How well do first-principles methods describe Rb2LiGaF6 (R-3m)?

Volume
- calculated, r2SCAN+rVV10: 13.65 Å³/atom
- calculated, PBE: 14.95 Å³/atom
- calculated, r2SCAN: 13.97 Å³/atom
- experiment: 14.17 Å³/atom (diffraction)

Lattice constant c
- calculated, r2SCAN: 28.39 Å
- experiment: 28.563 Å (single crystal, single-crystal X-ray diffraction)
- experiment: 28.59 Å (12L elpasolite, Cs2NaCrF6 type)

Lattice constant a
- calculated, r2SCAN: 5.838 Å
- experiment: 5.863 Å (single crystal, single-crystal X-ray diffraction)